{"formula": "BeSnPAs", "sg": "Cc", "xc": "r2SCAN meta-GGA", "mh* (harmonic average over directions) [m0]": 0.214}
{"formula": "PbSiO3", "sg": "Pm-3m, no. 221", "case": "biaxially strained by -4.5% in the (001) plane", "xc": "DFT (PBEsol)", "volume per atom [A^3/atom]": 9.8, "observed": "unstrained PbSiO3 (P2/c): volume = 14.93 Å³/atom (diffraction)"}